ThMo$_{2}$Si$_{2}$C(001) surface (P4/mmm)
functional: r2SCAN
adsorption energy of O by r2SCAN: -2.30 eV
adsorption energy of N by r2SCAN: -1.80 eV
adsorption energy of N less that of O by r2SCAN: 0.494 eV

Mn$_{4}$Sb$_{3}$Te (P$\bar{6}$m2)
functional: r2SCAN
density: 6.56 g/cm³
energy above competing phases: 49 meV/atom
cohesive energy: 3.13 eV/atom
states at Fermi level: 0.37 per eV per atom

CuPt-ordered InGaP$_{2}$
functional: r2SCAN
electronic permittivity by r2SCAN: 9.71

SrGa$_{4}$ (I4/mmm)
functional: r2SCAN
formation energy: -0.48 eV/atom

PdSbTe (P213), (201) surface
functional: RPBE
work function: 4.51 eV

TiSi2-type titanium digermanide
functional: r2SCAN
bulk modulus: 122 GPa

V$_{5}$Ga$_{2}$C$_{3}$ (R$\bar{3}$m)
functional: r2SCAN
bulk modulus: 204 GPa

Zn$_{2}$TiON$_{2}$ (Cmc2$_{1}$), neutral point defect V$_\text{N}$, μ_N at the N-rich limit
functional: r2SCAN
formation energy: 2.87 eV

Ag$_{2}$GaBSe$_{4}$ (I$\bar{4}$)
functional: HSEsol
volume: 21.3 Å³/atom

TiIrO4 (Cmmm)
functional: r2SCAN
bulk modulus: 264 GPa

NaGeTe2 (P-1), (100) surface
functional: r2SCAN+rVV10
remark: may be polar
surface energy: 0.28 J/m2

Ca$_{3}$V$_{2}$O$_{8}$ (calcium orthovanadate) (R$\bar{3}$m)
functional: HSE06
calculated least direct gap: 5.17 eV
lab value: Ca3V2O8 (R3c): optical gap = 3.5 eV (fundamental absorption boundary, optical absorption)

BaBS$_{3}$ (P2$_{1}$/c), neutral point defect V$_\text{B}$, μ_B at the B-rich limit
functional: r2SCAN
formation energy: 2.73 eV

Lu$_{15}$AlO$_{16}$Se$_{8}$ (Cm)
functional: r2SCANh
calculated band gap with spin-orbit coupling: 2.68 eV
density: 9.17 g/cm³
energy above competing phases: 40 meV/atom

CeMn2Ge4O12 (#125), zinc in an interstitial position (Zn_{i})
functional: r2SCAN+U
remark: may include the filling of a band
binding energy of one added Zn atom: 0.57 eV
voltage for one added Zn atom: 0.29 V

CdIn2GeAs4 (I-4)
functional: r2SCAN+rVV10
surface energy of the lowest termination of the easiest face: 0.72 J/m²

MoSeS (Pnma)
functional: HSE06
calculated band gap: 1.49 eV
lab value: MoSeS (P3m1): band gap = 1.96 eV (film, 1 layer, 13 K, scanning tunnelling spectroscopy)

PbY$_{3}$N$_{2}$ (P6$_{3}$/mmc)
functional: r2SCAN
density: 7.33 g/cm³
energy above competing phases: 26 meV/atom
cohesive energy: 5.64 eV/atom
states at Fermi level: 0.20 per eV per atom

Ca8Ge7SbO24 (P-1)
functional: r2SCANh
formation energy: -2.42 eV/atom

Ti$_{2}$TaTl (P4/mmm), non-spin-polarized
functional: r2SCAN
volume: 18.5 Å³/atom

Ca$_{6}$ZrO$_{8}$ (Fm$\bar{3}$m)
functional: r2SCAN
shear modulus: 73 GPa
Young's modulus: 180 GPa

RbSnF$_{3}$ (R$\bar{3}$)
functional: G₀W₀@r2SCAN (with r2SCAN's spin-orbit coupling added)
calculated least direct gap by G0W0 with spin-orbit coupling: 6.99 eV
calculated excess of the least direct gap over the band gap by G0W0 with spin-orbit coupling: 0.31 eV

CaTi$_{2}$SnO$_{6}$ (Amm2)
functional: PBEsol
volume: 12.6 Å³/atom

CoRu$_{3}$In(100) surface (Cm), slab: large
functional: RPBE
adsorption energy of H by RPBE: -0.40 eV
adsorption energy of N by RPBE: -0.33 eV
adsorption energy of H less that of N by RPBE: -0.066 eV

Hf$_{2}$CoPd (Fm$\bar{3}$m)
functional: r2SCAN
bulk modulus: 153 GPa

SrPbGeO$_{4}$ (P2$_{1}$2$_{1}$2$_{1}$)
functional: r2SCAN
density: 6.54 g/cm³
energy above competing phases: -17 meV/atom
cohesive energy: 5.01 eV/atom

La$_{4}$TcSi$_{5}$O$_{18}$ (P1)
functional: r2SCAN
volume: 14.2 Å³/atom

Th$_{2}$TiO$_{6}$ (P2$_{1}$2$_{1}$2$_{1}$)
functional: r2SCAN+U
formation energy: -3.89 eV/atom

C5A3 (pentacalcium trialuminate)
functional: r2SCAN
shear modulus: 50 GPa
Young's modulus: 130 GPa

Ba$_{5}$Cr$_{5}$O$_{14}$ (P$\bar{3}$m1)
functional: r2SCAN
bulk modulus: 105 GPa

Cs$_{3}$Sr$_{2}$H$_{7}$ (I4/mmm)
functional: PBEsol ΔSCF, scaled to measurement
estimated energy of Ce³⁺'s lowest 4f-5d absorption: 2.55 eV

Y$_{2}$PbS (I4$_{1}$/amd)
functional: r2SCAN
magnetic moment: 0.00 μB/atom